potarite (HgPd), applied [100]–[001] shear of +1.5% by DFT (r2SCAN) => mean NN distance 2.856 Å, distance from mercury to the closest atom in its first coordination shell 2.856 Å, maximum first-shell bond length around mercury 3.056 Å
Au₂Ta₃ [I4/mmm] by DFT (r2SCAN) => cell volume per atom 18 Å3/atom
C₅H₈NO₃PS [P2₁/c], under 1.5 GPa pressure by r2SCAN+D3(BJ) => cell volume per atom 9 Å3/atom [observed: C5H8NO3PS (P21/c) at ambient pressure: volume 10.47 Å³/atom (180 K, diffraction)]
MgO₄V₂ [Cmcm], antiferromagnetic order between adjacent (010) planes by hybrid DFT (HSE06) => magnetization M 0.0 μB per atom
ScGaGe [Cmcm] by DFT-PBEsol => electronic density of states near the Fermi level (within about 0.2 eV) 0.376 states/eV per atom, polycrystalline shear modulus in the Voigt-Reuss-Hill approximation 40.64 GPa, VRH Young's modulus 105.7 GPa, Poisson's ratio from the Hill-averaged bulk and shear moduli 0.300, longitudinal wave velocity of the polycrystalline aggregate 4.924 km s⁻¹, transverse sound velocity vt of the polycrystalline aggregate 2.632 km s⁻¹
Fe₂N [P-31m] by SCAN => electronic density of states near the Fermi level (within about 0.2 eV) 0.771 states/eV per atom, spin polarization ratio near the Fermi energy -38.24 %, largest atomic spin magnetic moment 2.052 μ_B [observed: Fe2N (Pbcn): ordered moment 0.06 μB (for Fe, average moment per Fe)]
ordered In₀.₈Al₀.₂P₀.₂Sb₀.₈ [R3m] by DFT (r2SCAN) => electronic density of states near the Fermi level (within about 0.2 eV) 0.037 states/eV per atom
TiCo4Pt [F-43m], -1.5% biaxial strain in the (111) plane by DFT-PBEsol => magnetization M 0.9 μB per atom
O [I4/mmm], under 4 GPa pressure by r2SCAN+D3(BJ) => electronic density of states near the Fermi level (within about 0.2 eV) 0.355 states/eV per atom, average band velocity magnitude at EF 6.024 10⁵ m/s
Br₄Cl₂LiRbTe [C2] by DFT (r2SCAN) => polycrystalline shear modulus in the Voigt-Reuss-Hill approximation 4.93 GPa, VRH Young's modulus 13.08 GPa, Poisson's ratio from the Hill-averaged bulk and shear moduli 0.326, longitudinal wave velocity of the polycrystalline aggregate 2.415 km s⁻¹, transverse sound velocity vt of the polycrystalline aggregate 1.227 km s⁻¹
HgIn₄SSb₄ [R3m] by PET-OMat-S (machine-learned potential) => cell volume per atom 35 Å3/atom
γ-Ti3O5 [C2/c], +3% shear strain between [010] and [100] by DFT-PBEsol => calculated band gap 0.0 eV [observed: unstrained Ti3O5 (C2/m): band gap 0.3 eV (single crystal, 295 K, onset of optical conductivity from polarized reflectivity)]
CaO₆PbTe [P312] by DFT-PBEsol => polycrystalline shear modulus in the Voigt-Reuss-Hill approximation 43.72 GPa, VRH Young's modulus 113.4 GPa, C11 206.5 GPa, C12 108.1 GPa, C13 51.83 GPa
CoIr₂Mo [Cmcm] by DFT (r2SCAN) => length of lattice vector a 5.411 Å, b 9.309 Å, c-axis lattice parameter 4.282 Å, density 16.61 g/cm3, mean NN distance 2.618 Å, distance from cobalt to the closest atom in its first coordination shell 2.618 Å
Hg₂MgS₃ [Cc], +2.4% [010] uniaxial strain by DFT (r2SCAN) => E_strain 2.073 meV/atom, uniaxial stress (+ tensile, − compressive) 1.150 GPa
AlAsPSb [R3m] by vdW-DF-C09 => electronic density of states near the Fermi level (within about 0.2 eV) 0.404 states/eV per atom, average band velocity magnitude at EF 8.771 10⁵ m/s